{"compound": "CoMn2F6", "space_group": "C2/m", "method": "r²SCAN+U", "largest atomic moment [μB]": 4.27, "magnetisation [T]": 0.00, "lead of parallel spins over the best other order [meV per magnetic atom]": -14}
{"compound": "LiFeCrF6", "space_group": "P42nm", "method": "PBE", "largest atomic moment [μB]": 3.42, "magnetisation [T]": 0.11, "lead of parallel spins over the best other order [meV per magnetic atom]": -37}
{"compound": "α-Fe2O3", "space_group": "R-3c", "method": "PBE", "largest atomic moment [μB]": 3.81, "magnetisation [T]": 2.18, "experimental value": "ordered moment = 4.9 μB (α, for Fe, 4.2 K), saturation magnetisation = 0.00314 T (hematite (α), approximate, weak ferromagnetism)"}
{"compound": "CrGe2O6", "space_group": "Amm2", "method": "r²SCAN+U", "remark": "the magnetic order is undecided", "largest atomic moment [μB]": 1.83, "lead of parallel spins over the best other order [meV per magnetic atom]": 0.0}
{"compound": "Fe2O(PO4)", "space_group": "P4122", "method": "r²SCAN+U", "largest atomic moment [μB]": 3.91, "magnetisation [T]": 0.00, "lead of parallel spins over the best other order [meV per magnetic atom]": -54, "experimental value": "Fe2O(PO4) (Pnma): ordered moment = 4.22 μB (for Fe, the larger of two iron sites, at 12.1 K)"}
{"compound": "NiFe(PO4)F", "space_group": "C2/c", "method": "PBE+U", "largest atomic moment [μB]": 3.45, "magnetisation [T]": 0.00, "lead of parallel spins over the best other order [meV per magnetic atom]": -11}
{"compound": "high-temperature Na2Ti3Cl8", "method": "r2SCAN", "largest atomic moment [μB]": 1.50, "magnetisation [T]": 0.00, "lead of parallel spins over the best other order [meV per magnetic atom]": -28}
{"compound": "BaFe(CO3)2", "space_group": "R-3", "method": "r2SCAN", "largest atomic moment [μB]": 3.44, "magnetisation [T]": 0.00, "lead of parallel spins over the best other order [meV per magnetic atom]": -16}
{"compound": "PtSbF8", "space_group": "P-1", "method": "r2SCAN", "remark": "the magnetic order is undecided", "largest atomic moment [μB]": 0.45, "magnetisation [T]": 0.08, "lead of parallel spins over the best other order [meV per magnetic atom]": 0.0}
{"compound": "NaCaMo2O6", "space_group": "Pmc21", "method": "r2SCAN", "largest atomic moment [μB]": 0.35, "magnetisation [T]": 0.00, "size of the spin polarisation at Fermi level [%]": 0.0, "lead of parallel spins over the best other order [meV per magnetic atom]": -13}
{"compound": "Li4Co3O7", "space_group": "Cm", "method": "r²SCAN+U", "largest atomic moment [μB]": 0.72, "magnetisation [T]": 0.00, "lead of parallel spins over the best other order [meV per magnetic atom]": 0.0}
{"compound": "Hf3TiBi5", "space_group": "P63/mcm", "method": "r²SCAN+rVV10", "largest atomic moment [μB]": 0.73, "magnetisation [T]": 0.00, "size of the spin polarisation at Fermi level [%]": 0.0, "lead of parallel spins over the best other order [meV per magnetic atom]": -13}
{"compound": "PdRh2TiTe6", "space_group": "P-31c", "method": "r2SCAN", "largest atomic moment [μB]": 0.64, "magnetisation [T]": 0.05, "size of the spin polarisation at Fermi level [%]": 14, "lead of parallel spins over the best other order [meV per magnetic atom]": 8}
{"compound": "titanite-type MnSi2O5", "method": "r²SCAN+U", "largest atomic moment [μB]": 4.19, "magnetisation [T]": 0.00, "lead of parallel spins over the best other order [meV per magnetic atom]": -3}
{"compound": "Mn16Ge9", "space_group": "I4/mmm", "method": "r2SCAN", "largest atomic moment [μB]": 3.93, "magnetisation [T]": 0.00, "size of the spin polarisation at Fermi level [%]": 0.0, "lead of parallel spins over the best other order [meV per magnetic atom]": -189}
{"compound": "Cd5Mn3I16", "space_group": "C2", "method": "r²SCAN+rVV10", "largest atomic moment [μB]": 4.55, "magnetisation [T]": 0.00, "lead of parallel spins over the best other order [meV per magnetic atom]": -2}
{"compound": "TlCoF4", "space_group": "P4/mmm", "method": "r²SCAN+U", "largest atomic moment [μB]": 3.09, "magnetisation [T]": 0.00, "lead of parallel spins over the best other order [meV per magnetic atom]": -141}
{"compound": "Tl4Cu3O4Br2", "space_group": "P4/mmm", "method": "r²SCAN+rVV10", "largest atomic moment [μB]": 0.55, "size of the spin polarisation at Fermi level [%]": 50}
{"compound": "infinite-layer SrCuO2", "space_group": "P4/mmm", "method": "HSE06+D3", "largest atomic moment [μB]": 0.64, "magnetisation [T]": 0.00}
{"compound": "La2NiO3F2", "space_group": "Cccm", "method": "PBE", "largest atomic moment [μB]": 1.42, "magnetisation [T]": 0.00, "lead of parallel spins over the best other order [meV per magnetic atom]": -154}
{"compound": "ZnNi2O3", "space_group": "P-3m1", "method": "r²SCAN+U", "largest atomic moment [μB]": 1.67, "magnetisation [T]": 0.00, "lead of parallel spins over the best other order [meV per magnetic atom]": -58}
{"compound": "ZrFeAs", "space_group": "Pnma", "method": "r2SCAN", "largest atomic moment [μB]": 2.61, "magnetisation [T]": 0.00, "size of the spin polarisation at Fermi level [%]": 0.0, "lead of parallel spins over the best other order [meV per magnetic atom]": -29}
{"compound": "Y4Mn5Ga3", "space_group": "C2/m", "method": "r²SCAN+rVV10", "remark": "the magnetic order is undecided", "largest atomic moment [μB]": 3.84, "magnetisation [T]": 0.00, "size of the spin polarisation at Fermi level [%]": 0.0, "lead of parallel spins over the best other order [meV per magnetic atom]": -80}
{"compound": "NdCu3Fe4O12", "space_group": "Im-3", "method": "r²SCAN+U", "remark": "4f moments left out", "largest atomic moment [μB]": 3.91, "magnetisation [T]": 0.00, "lead of parallel spins over the best other order [meV per magnetic atom]": -192}
{"compound": "MgNiS4", "space_group": "P21/c", "method": "r2SCAN", "largest atomic moment [μB]": 1.31, "magnetisation [T]": 0.00, "lead of parallel spins over the best other order [meV per magnetic atom]": -75}
{"compound": "K2TiIrO6", "space_group": "Fm-3m", "method": "r²SCAN+U", "largest atomic moment [μB]": 0.79, "magnetisation [T]": 0.00, "size of the spin polarisation at Fermi level [%]": 0.0, "lead of parallel spins over the best other order [meV per magnetic atom]": -130.5}
{"compound": "BaFe4O5", "space_group": "Immm", "method": "r²SCAN+U", "largest atomic moment [μB]": 3.46, "magnetisation [T]": 0.00, "lead of parallel spins over the best other order [meV per magnetic atom]": -45}
{"compound": "Co3PtN", "space_group": "P63/mmc", "method": "r2SCAN", "largest atomic moment [μB]": 1.81, "magnetisation [T]": 0.00, "size of the spin polarisation at Fermi level [%]": 0.0, "lead of parallel spins over the best other order [meV per magnetic atom]": -39}
{"compound": "ThCo3Cu2", "space_group": "Amm2", "method": "r2SCAN", "largest atomic moment [μB]": 1.62, "magnetisation [T]": 0.00, "size of the spin polarisation at Fermi level [%]": 0.0, "lead of parallel spins over the best other order [meV per magnetic atom]": -18}
{"compound": "Na2Co(CO3)2", "space_group": "R-3", "method": "r²SCAN+U", "largest atomic moment [μB]": 2.64, "magnetisation [T]": 0.00, "lead of parallel spins over the best other order [meV per magnetic atom]": -5}
{"compound": "Cs2IrOCl5", "space_group": "Cmcm", "method": "r²SCAN+rVV10", "largest atomic moment [μB]": 0.79, "magnetisation [T]": 0.00, "lead of parallel spins over the best other order [meV per magnetic atom]": -3}
{"compound": "EuAuCl", "space_group": "Pnma", "method": "PBE", "largest atomic moment [μB]": 6.75, "magnetisation [T]": 1.04, "lead of parallel spins over the best other order [meV per magnetic atom]": 6}